First-principles data

With PBE+D3(BJ), we obtain for W4Se7Te (P3m1) (+3% biaxial strain in the (0001) plane) a mean atomic volume of 21.4 Å^3/atom.
Calculations on SnSi3C2Ge2 (P3m1, No. 156) (biaxially strained by -2% in the (0001) plane) with GFN1-xTB (tight binding) yield a mean atomic volume of 17.0 Å^3/atom.
Calculations on rock-salt CdTe (Fm-3m, No. 225) with DFT (PBE) yield a mean atomic volume of 28.5 Å^3/atom. Measurements on CdTe (F-43m) find a volume of 34.01 Å³/atom (diffraction).
With DFT (PBEsol), we obtain for FeB4 (Pnnm) (-2.4% biaxial strain in the (100) plane) a mean atomic volume of 6.9 Å^3/atom. Experiment gives unstrained FeB4 (Pnnm) a volume of 7.28 Å³/atom (diffraction).
Calculations on B2 WMo (Pm-3m) (-0.75% biaxial strain in the (001) plane) with DFT (PBE) yield a mean atomic volume of 15.8 Å^3/atom.
With SevenNet-0 (machine-learned potential), we obtain for Cd3Sc2SiO8 (Cm, No. 8) a mean atomic volume of 13.1 Å^3/atom.
With SevenNet-l3i5 (machine-learned potential), we obtain for CoSi (F-43m) a mean atomic volume of 16.6 Å^3/atom.
With MACE-MPA-0+D3(BJ) (machine-learned potential), we obtain for HfSn3S5Se3 (Pm, No. 6) a mean atomic volume of 23.2 Å^3/atom.
With r2SCAN meta-GGA, we obtain for LuYAl2O6 (Imm2) a mean atomic volume of 10.0 Å^3/atom.
Calculations on LiBiTi2O6 (R3) (-1.5% biaxial strain in the (0001) plane) with PET-OMAD-S (machine-learned potential) yield a mean atomic volume of 11.1 Å^3/atom.
With WC, we obtain for HfN (P63/mmc, No. 194) (under uniaxial strain of +1.6% in the [0001] direction) a mean atomic volume of 11.5 Å^3/atom. Measurements on unstrained HfN (Fm-3m) find a volume of 11.53 Å³/atom (diffraction).
Calculations on TaRhCo2 (P4/mmm, No. 123) with r2SCAN meta-GGA yield a mean atomic volume of 12.7 Å^3/atom.
With DFT (PBE), we obtain for YCr2Ge (Ama2) a mean atomic volume of 16.8 Å^3/atom.
With r2SCAN meta-GGA, we obtain for hexagonal MoP (under uniaxial strain of -1.6% in the [0001] direction) a mean atomic volume of 14.4 Å^3/atom. In the lab, unstrained MoP (P-6m2) shows a volume of 14.35 Å³/atom (diffraction).
With MACE-MPA-0 (machine-learned potential), we obtain for RhCu3Al8 (C2, No. 5) a mean atomic volume of 15.1 Å^3/atom.
With MACE-MPA-0 (machine-learned potential), we obtain for AuInSn (Cm) a mean atomic volume of 25.5 Å^3/atom.
Calculations on WMoS4 (P-6m2, No. 187) (under uniaxial strain of +1.2% in the [0001] direction) with GFN1-xTB (tight binding) (remark: doubtful: it relaxed to a cell whose proportions differ from the given one's by over 8%) yield a mean atomic volume of 17.5 Å^3/atom.
Calculations on Ti2SiGe (Pmmm, No. 47) (under uniaxial strain of -1% in the [001] direction) with MACE-MPA-0 (machine-learned potential) yield a mean atomic volume of 15.4 Å^3/atom.
Calculations on WMoSTe2Se (Pmn21) (+1.2% biaxial strain in the (010) plane) with MACE-MPA-0+D3(BJ) (machine-learned potential) yield a mean atomic volume of 22.2 Å^3/atom.
With PET-OMat-S (machine-learned potential), we obtain for Mg2CdZnO4 (P3m1) (P3m1 order with 20% unlike pairs) a mean atomic volume of 13.4 Å^3/atom.
Calculations on SmAuGa3 (I-4m2, No. 119) with MACE-MPA-0 (machine-learned potential) yield a mean atomic volume of 19.8 Å^3/atom.
Calculations on 1T-SnSe2 with DFT-LDA yield a mean atomic volume of 24.7 Å^3/atom. Experiment gives SnSe2 (P-3m1) a volume of 25.73 Å³/atom (diffraction).
With DFT-LDA, we obtain for Sr2MoVO6 (P4/mmm, No. 123) a mean atomic volume of 11.4 Å^3/atom.
Calculations on AgCu2Sn (Pm) with SevenNet-l3i5 (machine-learned potential) yield a mean atomic volume of 16.2 Å^3/atom.
With MACE-MPA-0 (machine-learned potential), we obtain for GeFe2O4 (Fd-3m, No. 227) a mean atomic volume of 11.3 Å^3/atom. In the lab, it shows a volume of 10.63 Å³/atom (diffraction).
With PET-OMAD-S (machine-learned potential), we obtain for InAl2 (I4/mmm, No. 139) (under 4 GPa) a mean atomic volume of 18.3 Å^3/atom.
With SevenNet-l3i5 (machine-learned potential), we obtain for CuInC2O6 (R-3) (+2.25% biaxial strain in the (0001) plane) a mean atomic volume of 10.9 Å^3/atom.
With DFT-LDA, we obtain for CSi5 (Imm2, No. 44) (under 2 GPa) a mean atomic volume of 15.7 Å^3/atom.
Calculations on In4SbAs2P (P-42m, No. 111) with DFT (PBEsol) yield a mean atomic volume of 29.0 Å^3/atom.
With r2SCAN meta-GGA, we obtain for Cu (Fm-3m, No. 225) a mean atomic volume of 11.6 Å^3/atom. In the lab, Cu (Fm-3m) shows a volume of 11.81 Å³/atom (diffraction).
With SevenNet-0 (machine-learned potential), we obtain for FeB-type HfSi (under uniaxial strain of -1% in the [100] direction) a mean atomic volume of 17.2 Å^3/atom. When unstrained HfSi (Pnma) is measured, the volume is 16.97 Å³/atom (diffraction).
With DFT-LDA, we obtain for Ti2MnRu (P4/mmm) a mean atomic volume of 13.1 Å^3/atom.